Sc2InAlN4 (space group P3m1, #156)
functional: DFT (PBEsol)
static dielectric constant ε0: 12.8

HfZrO4 (space group Pc, #7), ε_biax = -0.5% in the (001) plane
functional: DFT (PBEsol)
static dielectric constant ε0: 23.6
experimental value: Hf0.5Zr0.5O2 (ferroelectric orthorhombic, Pca21): static permittivity 40 (film, 10 nm, C-V measurement)

Na2CdSnS4 (space group I-4, #82), +1.12% [110]/[001] shear strain
functional: DFT (r2SCAN)
static dielectric constant ε0: 7.2

LiSrAs (space group P4/nmm, #129)
functional: GAM
remark: doubtful
static dielectric constant ε0: 22.7

Li2BrClF8 (space group P-4, #81)
functional: DFT (r2SCAN)
static dielectric constant ε0: 5.4

BaSrTa2N2O4 (space group I4mm, #107)
functional: DFT (r2SCAN)
static dielectric constant ε0: 32.6

ZnS (space group P3m1, #156), ε_biax = +2% in the (11-20) plane
functional: DFT (PBEsol)
static dielectric constant ε0: 9.3
experimental value: unstrained ZnS (F-43m): static permittivity 8.9 (300 K, oscillator fit to infrared reflectivity)

MgZrIrAl (space group F-43m, #216)
functional: SG4
static dielectric constant ε0: 36.6